Calculated properties

At the PET-OMat-S+D3(BJ) (machine-learned potential) level, a neutral bromine vacancy (V_Br) in SiS2-type beryllium dibromide (Br-rich environment, 30 atoms per supercell) shows a formation energy of 4.1 eV.

At the MACE-MPA-0 (machine-learned potential) level, Lu2Si4TaNbO16 (P-4m2, No. 115) shows a volume of 11 Å3/atom.

At the PBE level, a neutral oxygen vacancy (V_O) (site 4 of 4) in NbTaO5 (P21/m, No. 11) (relative to the pure elements, supercell of 28 atoms) shows a formation energy of 5.7 eV.

According to PBE+D3(BJ), aluminium trichloride (C2/m, No. 12) has an a-axis length of 5.942 Å, a b-axis lattice constant of 10.29 Å, a c-axis length of 6.194 Å, a mass density of 2.463 g/cc, a mean nearest-neighbour distance of 2.331 Å and a ∠(a, c) of the conventional cell of 108.2 °. Experimentally, AlCl3 (C2/m) has a = 5.914, b = 10.234, c = 6.148 Å (diffraction structure refinement, on the paper's own axes) and a density of 2.47 g/cm³ (298 K).